crystal, space group, case, theory, remark, average volume per atom [A^3/atom], observed
CrF₆Pt, P1̄, -, SevenNet-0 (machine-learned potential), doubtful, 13.1, -
TaVAl6, Amm2, -, r2SCAN, -, 15.1, -
Fe₅MnPt₄, P4/m, -, SevenNet-0 (machine-learned potential), -, 12.6, -
Cu₂O₃S, P2₁/c, -, r2SCAN, -, 11.4, -
hafnium diselenide (HfSe₂), P6₃/mmc, -, r2SCAN+D3(BJ), -, 25.1, -
CaMn2Sb2, P-3m1, +3% biaxial strain in the (0001) plane, PBEsol, not the ground state, 23.6, -
CdLa5S8, I-4, -, PBEsol, -, 22.7, -
AuPdZn₂, P4/mmm, -, TM, -, 14.5, -
CuGa₂In₂O₈Zn, Pm, uniaxially strained by -2% along [010], r2SCAN, -, 11.6, -
AuCd₂Zn₃, R3̄m, -, r2SCAN, -, 17.1, -
CaPt2ZnGe, P4/nmm, -, r2SCAN-L, -, 18.8, -
Cl₂HgO₂PbSr, Cm, -, r2SCAN, -, 22.1, -
fluorite calcium fluoride, -, (110) in-plane biaxial strain of -3%, MACE-MPA-0 (machine-learned potential), -, 13.6, unstrained CaF2 (Fm-3m): volume 13.59 Å³/atom (diffraction)
C₂Hf₃Mo₂N₃, R3m, 2.5 GPa, r2SCAN, -, 11.4, -
SrCaMgAl7, P-4m2, -, PET-OMat-S (machine-learned potential), -, 22.4, -
BeCd₃SeTe₃, Amm2, -, PBEsol, -, 29.4, -
BaO₈Se₂Tl₂, R3̄m, -, SOGGA, -, 16.6, -
primitive-mixed CuAu silver zinc tin sulfide, -, "P4̄2m ordering, 67% unlike pairs", r2SCAN, -, 22.9, -
CuBSi4N4, P-43m, -, HSE06, -, 25.1, -
La6GdSe8, Fm-3m, -1.2% biaxial strain in the (001) plane, PBEsol, -, 28.1, -
Se₂Te₄V₃, P6̄m2, -, r2SCAN+rVV10, -, 24.8, -
MnP-type palladium monosilicide, Pnma, 4.5 GPa, PBEsol, -, 14.2, PdSi (Pnma) at ambient pressure: volume 14.65 Å³/atom (diffraction)
C₄H₅N₃O₅, P1̄, -, rVV10, -, 9.5, "volume 9.84 Å³/atom (170 K, diffraction)"
CuV₂, Fmmm, (001) in-plane biaxial strain of +2.4%, PBEsol, -, 12.7, -
GaHfNi, P6̄2m, (0001) in-plane biaxial strain of +3%, r2SCAN, -, 15.5, -
Al₄Ni₂PtW, R3m, uniaxially strained by +2.25% along [112̄0], PET-OMAD-S (machine-learned potential), -, 13.3, -
C₁₈H₄F₄N₄S₄, P1̄, 3 GPa, r2SCAN+rVV10, -, 10.4, "C18H4F4N4S4 (P-1) at ambient pressure: volume 12.15 Å³/atom (93 K, diffraction)"
C2H6Cl5SeTa, Cmc21, -, r2SCAN+D3(BJ), -, 17.2, -
Mn2RuAuSb2, P-4m2, +1% uniaxial strain along [110], r2SCAN, -, 20.3, -
Cd₂S₅Sn₃, R3m, -, rev-vdW-DF2, -, 25.7, -
C₂NbSi, Pmc2₁, -, r2SCAN, -, 11.8, -
monoclinic tetrathiafulvalene (C₆H₄S₄), -, -, HSE06+D3(BJ), -, 13.4, "volume 13.85 Å³/atom (98 K, diffraction)"